Calculated properties

crystal & space group & system & theory & remark & result & experiment \\
\hline
Ba$_{2}$HfTe$_{4}$ & I4/mmm & - & PBE & - & elastic stiffness c44 12.26 GPa & - \\
ordered Sn$_{0.125}$Si$_{0.875}$C & P3m1 & - & PBE & - & heat of formation -0.06 eV atom⁻¹ & - \\
NbSnS$_{4}$ & C2/m & - & rev-vdW-DF2 & - & heat of formation -0.79 eV atom⁻¹ & - \\
SnO$_{2}$ & C2 & (001) plane strained biaxially by -1% & PBE0@PBE & - & calculated lowest direct bandgap 4.802 eV & unstrained SnO2 (tetragonal, P42/mnm): band gap 3.6 eV \\
ordered ZnS$_{0.5}$Se$_{0.5}$ & R3m & - & PBE & - & lattice parameter a 3.953 angstrom; lattice parameter c 38.76 angstrom; density ρ 4.592 g/cc; average nearest-neighbor distance 2.398 angstrom & - \\
Hg$_{3}$Al$_{2}$S$_{6}$ & R3 & - & LDA & doubtful: it includes the strain energy of another functional's geometry & heat of formation -0.65 eV atom⁻¹ & - \\
Ti$_{3}$Mo$_{5}$CN$_{7}$ & Cm & - & PBE & - & lattice parameter a 9.931 angstrom; lattice parameter b 5.745 angstrom; lattice parameter c 5.618 angstrom; density ρ 7.599 g/cc; average nearest-neighbor distance 2.153 angstrom; interaxial angle β in the conventional cell 90.09 ° & - \\
NbWO$_{5}$ & Pmc2$_{1}$ & - & PBE & - & D(E) averaged from about 0.4 eV below to about 0.4 eV above E$_{F}$ 0.291 states/eV per atom & - \\
CsCl-type HfRu & - & - & revPBE & - & elastic stiffness c44 78.95 GPa; ν (Hill average) 0.286; longitudinal acoustic velocity (polycrystalline average) 4.929 km/s; v$_{t}$ (polycrystal) 2.699 km/s; Debye temperature derived from elastic moduli 345.8 K & - \\
Ba2S3 & I41md & - & PBEsol & - & effective mass of electrons 0.64 m₀ & - \\
MgGeN$_{2}$ & R3m & - & HSE06@PBE & - & calculated bandgap 1.47 eV & MgGeN2 (Pna21): band gap 4.28 eV (film, optical transmittance) \\
CSi3 & Pmn21 & - & PBE & - & mean atomic volume 14.9 Å3/atom & - \\
Ru$_{2}$CoNiSi$_{8}$ & P2/m & - & PBEsol & - & D(E) averaged from about 0.4 eV below to about 0.4 eV above E$_{F}$ 0.384 states/eV per atom & - \\
Hf3Sn3N8 & R-3m & on the lattice of Hf3Ge3N8 & PBEsol & - & effective mass of electrons 0.22 m₀ & - \\
Sn$_{3}$SSe$_{2}$ & Cmmm & - & PET-MAD-S 1.6 (machine-learned potential) & - & heat of formation -0.41 eV atom⁻¹ & - \\
L12 ThRh$_{3}$ & - & - & r²SCAN & - & calculated bandgap 0.00 eV & band gap 0 eV (AuCu3 type, metallic, no gap) \\
CoNiSi$_{4}$ & R-3m & under uniaxial strain of -0.75% in the [11-20] direction & MACE-MPA-0 (machine-learned potential) & - & ΔE vs. the undeformed cell 0.440 meV per atom; tension-positive uniaxial stress -1.408 GPa & - \\
VWSe4 & - & sheet & HSE03 & - & maximum spin magnetic moment on a single atom 1.152 Bohr magnetons & - \\
ordered Ge$_{0.25}$Si$_{0.75}$ & P-4m2 & - & B3LYP & - & calculated lowest direct bandgap 2.040 eV & - \\
wurtzite AlP & P63mc & - & MACE-MPA-0+D3(BJ) (machine-learned potential) & - & mean atomic volume 20.2 Å3/atom & - \\
Pb$_{2}$SnHfO$_{6}$ & P4mm & - & SevenNet-0 (machine-learned potential) & - & mean atomic volume 14.4 Å3/atom & - \\
ordered WSe$_{0.25}$S$_{1.75}$ & Cm & -3.6% equibiaxial strain in (100), other strain components zero & GFN1-xTB (tight binding) & - & calculated lowest direct bandgap 1.612 eV & - \\
Ga$_{2}$Al$_{2}$AsSb$_{3}$ & Pm & - & r²SCAN & - & lattice parameter a 7.396 angstrom; lattice parameter b 4.266 angstrom; lattice parameter c 7.399 angstrom; density ρ 4.780 g/cc; average nearest-neighbor distance 2.565 angstrom; interaxial angle β in the conventional cell 109.5 ° & - \\
As$_{2}$CoNiO$_{6}$ & P4mm & - & PBEsol & - & D(E) averaged from about 0.2 eV below to about 0.2 eV above E$_{F}$ 0.431 states/eV per atom; degree of spin polarisation around E$_{F}$ -37.78 %; maximum spin magnetic moment on a single atom 0.571 Bohr magnetons & - \\
Fe$_{7}$Co$_{4}$Ni$_{3}$ & P4/mmm & - & r2SCAN+rVV10 & - & D(E) averaged from about 0.4 eV below to about 0.4 eV above E$_{F}$ 0.785 states/eV per atom; degree of spin polarisation around E$_{F}$ -66.49 %; maximum spin magnetic moment on a single atom 3.050 Bohr magnetons & - \\
L12 Ni$_{3}$Ge & Pm-3m & - & r²SCAN & - & mean Fermi speed 1.697 10⁵ m/s & - \\
cubic perovskite SrVO$_{3}$ & - & ISPIN = 1 & r²SCAN & - & calculated bandgap 0.00 eV & - \\
Sc$_{2}$AlP$_{3}$ & P-6m2 & at a pressure of 10 GPa & PBEsol & - & relative volume change -8.111 % & - \\
PbLaAlO4 & I4mm & - & PBEsol & - & calculated lowest direct bandgap 2.334 eV & - \\
InGa$_{2}$P$_{2}$As & Imm2 & - & PBEsol & - & heat of formation -0.29 eV atom⁻¹ & - \\
HfBiCl & - & ultrathin sheet, +3% in-plane biaxial strain & PBE & without LO-TO splitting & highest Γ-point phonon frequency 266 cm-1 & - \\
HgGeN$_{2}$ & P3m1 & - & PBE & - & mean Fermi speed 1.701 10⁵ m/s & - \\